Computed values

Q: What does DFT (PBE) give for L12 NiPt3 (Pm-3m, no. 221) ((110)-plane biaxial strain: -3.6%, cell clamped out of plane)?
A: The net spin moment is 0.0 μ_B/atom.

Q: What does PBE+U give for LiMnF4 (Pbcn)?
A: The a is 4.608 angstrom, the lattice constant b is 11.32 angstrom and the cell length c is 5.118 angstrom.

Task: estimate the PET-OMat-S (machine-learned potential) result for SnWO5 (Pmc2_1, no. 26).
Answer: volume 17 Å3/atom

Task: estimate the r2SCAN meta-GGA result for Sc4In3YN8 (Pm, no. 6) ((001) in-plane biaxial strain of +0.8%).
Answer: volume 12 Å3/atom

Task: estimate the r²SCAN+D3(BJ) result for ordered PtS0.75SeTe0.25 (Cm, no. 8).
Answer: N(E) within ~0.4 eV of E_F 0.283 states/eV per atom

In the lab, BaTiO3 (R3m) shows a volume of 12.84 Å³/atom (diffraction).
Task: estimate the DFT (PBEsol) result for BaTiO3 (C222_1, no. 20).
Answer: volume 13 Å3/atom

Q: What does r2SCAN meta-GGA give for C15 DyAl2?
A: The volume is 20 Å3/atom.

Experimentally, SrO2 (I4/mmm) has a volume of 13.76 Å³/atom (diffraction).
Q: What does DFT (PBEsol) give for SrO2 (Cmcm)?
A: The volume is 17 Å3/atom.

Task: estimate the r2SCAN meta-GGA result for ordered Ge0.5Si2.5N4 (R-3m, no. 166) (remark: without LO-TO splitting).
Answer: top zone-centre optical mode 955 cm-1

Q: What does PW91 give for ScGaAl2N4 (P3m1)?
A: The volume is 12 Å3/atom.

Q: What does PET-OMAD-S (machine-learned potential) give for Hg2SeTe (R3m) (remark: without LO-TO splitting)?
A: The top zone-centre optical mode is 159 cm-1.

Q: What does DFT (PBEsol) give for VTa5C6 (P-3m1, no. 164)?
A: The volume is 11 Å3/atom.

Task: estimate the MACE-MPA-0 (machine-learned potential) result for ordered HgS0.8Te0.2 (I-4m2, no. 119) ((100)-plane biaxial strain: +3%, cell clamped out of plane).
Answer: energy difference ΔE with respect to the unstrained lattice 15.66 meV/atom and average in-plane normal stress (+ tensile, − compressive) 2.700 GPa

Task: estimate the rVV10 result for WTaSe4 (P-3m1, no. 164).
Answer: B_0 50 GPa

Q: What does PET-OMat-S (machine-learned potential) give for Sc3BBi (Pm-3m, no. 221)?
A: The longitudinal acoustic velocity (polycrystalline average) is 5.306 km/s, the aggregate shear-wave velocity V_S is 3.305 km/s and the Debye temperature Θ_D from the average sound velocity is 395.2 K.

Task: estimate the DFT (PBEsol) result for CoPt2NiSi4 (Pm, no. 6).
Answer: N(E) within ~0.2 eV of E_F 0.289 states/eV per atom

Measurements on Ta2Mo2O11 (R-3m) at ambient pressure find a = 5.625, c = 25.151 Å (296 K, powder X-ray diffraction).
Task: estimate the PBE+D3(BJ) result for Ta2Mo2O11 (R-3m, no. 166) (P = 4 GPa).
Answer: a 5.678 angstrom, cell length c 22.81 angstrom, ρ 5.707 g/cm3, nearest-neighbor distance averaged over all atoms 1.805 angstrom, shortest O–neighbor distance in the first coordination shell 1.705 angstrom and maximum first-shell bond length around oxygen 1.906 angstrom

Q: What does r²SCAN+rVV10 give for Rb2NaAgTi2O6 (C2, no. 5) (remark: doubtful)?
A: The orientationally averaged effective hole mass (harmonic average) is 5.270 m_0.

Task: estimate the r2SCAN meta-GGA result for HfCd2 (Fd-3m, no. 227).
Answer: volume 21 Å3/atom

Q: What does DFT (PBE) give for ZrCo3B2 (P6/mmm)?
A: The E_f is -0.5 eV per atom.

Task: estimate the revPBE result for Sn8C7Ge (P3m1) (remark: doubtful).
Answer: N(E) within ~0.4 eV of E_F 0.147 states/eV per atom

Task: estimate the DFT-LDA result for a freestanding sheet of GaSe (under an in-plane biaxial strain of +2%).
Answer: energy difference ΔE with respect to the unstrained lattice 7.199 meV/atom and mean normal membrane stress (tension positive) 1.849 N/m

Measurements on Ca3BiN (Pm-3m) find a volume of 23.36 Å³/atom (diffraction).
Task: estimate the DFT (PBEsol) result for antiperovskite Ca3BiN (Pm-3m, no. 221).
Answer: volume 23 Å3/atom

Task: estimate the DFT (PBEsol) result for ordered W0.75Mo0.25O3 (I4mm, no. 107) (uniaxial strain ∥ [001]: +0.8%).
Answer: energy difference ΔE with respect to the unstrained lattice 0.351 meV/atom and σ (uniaxial, tension positive) 1.209 GPa